Calculated properties

## KNa4Sb4 (space group No. 71)
r²SCAN+rVV10 results
average volume per atom: 27.2 A^3/atom

## MgHfH4 (space group No. 123)
r2SCAN meta-GGA results
average volume per atom: 8.6 A^3/atom

## VSiB (space group No. 62)
r2SCAN meta-GGA results
average volume per atom: 10.0 A^3/atom

## Hf6Al7 (space group R-3m)
r2SCAN meta-GGA results
average volume per atom: 18.2 A^3/atom

## CaMgIn (space group No. 62)
r2SCAN meta-GGA results
average volume per atom: 27.5 A^3/atom

## ReZn2Ge2 (space group No. 69)
r2SCAN meta-GGA results
average volume per atom: 18.9 A^3/atom

## HeBiCl3 (space group No. 161)
r²SCAN+rVV10 results
average volume per atom: 25.4 A^3/atom

## Ti3Nb2Mo (space group P3m1)
r2SCAN meta-GGA results
average volume per atom: 17.0 A^3/atom

## Na3PS4 (space group No. 217)
r2SCAN meta-GGA results
average volume per atom: 21.2 A^3/atom
experimental value: Na3PS4 (P-421c): volume = 21.44 Å³/atom (300 K, diffraction)

## DyWN2 (space group No. 12)
r2SCAN meta-GGA results
average volume per atom: 15.1 A^3/atom

## half-Heusler LiCdAs (space group No. 216)
r²SCAN+rVV10 results
average volume per atom: 20.3 A^3/atom

## Y2Ti3O9 (space group No. 9)
r2SCAN meta-GGA results
average volume per atom: 12.0 A^3/atom

## Ce4MgCo6Ge6 (space group No. 229)
r2SCAN meta-GGA results
average volume per atom: 17.4 A^3/atom

## CuInGe2P4 (space group I-4)
r2SCAN meta-GGA results
average volume per atom: 20.6 A^3/atom

## TlInBr2 (space group No. 59)
optB86b-vdW results
average volume per atom: 32.7 A^3/atom

## Cs2RbCoCl6 (space group No. 225)
r²SCAN+rVV10 results
average volume per atom: 29.5 A^3/atom

## ScAl2 (space group I41/amd)
DFT-LDA results
average volume per atom: 17.2 A^3/atom

## wurtzite GaN (space group No. 186)
r²SCAN+rVV10 results
average volume per atom: 11.3 A^3/atom
experimental value: volume = 11.52 Å³/atom (diffraction)

## K2BrCl5 (space group C2/m)
r²SCAN+rVV10 results
average volume per atom: 28.6 A^3/atom

## LaFeN2 (space group No. 123)
r2SCAN meta-GGA results
average volume per atom: 13.3 A^3/atom

## ScTiNbO6 (space group No. 102)
r2SCAN meta-GGA results
average volume per atom: 11.3 A^3/atom

## SrPb2 (space group No. 74)
r2SCAN meta-GGA results
average volume per atom: 34.4 A^3/atom

## CsNbN2 (space group Fd-3m)
r²SCAN+rVV10 results
average volume per atom: 21.8 A^3/atom

## Ge2TeSe (space group R-3m)
HSE06+D3 results
average volume per atom: 23.1 A^3/atom

## Ti36Al20N21 (space group No. 156)
r2SCAN meta-GGA results
average volume per atom: 12.8 A^3/atom

## Na2SrCdBi2 (space group No. 26)
r2SCAN meta-GGA results
average volume per atom: 31.3 A^3/atom

## ThHfZr2N4 (space group R3m)
r²SCAN+rVV10 results
average volume per atom: 13.0 A^3/atom

## CeCl2F6 (space group C2)
r²SCAN+rVV10 results
average volume per atom: 18.1 A^3/atom

## UBe16C9 (space group R-3m)
r2SCAN meta-GGA results
average volume per atom: 7.3 A^3/atom

## CsTa(PO4)2 (space group P21/m)
r²SCAN+rVV10 results
average volume per atom: 16.8 A^3/atom

## CaHSeI (space group No. 46)
r²SCAN+rVV10 results
average volume per atom: 28.8 A^3/atom

## alpha-BiBr
r²SCAN+rVV10 results
average volume per atom: 34.6 A^3/atom
experimental value: volume = 33.90 Å³/atom (diffraction)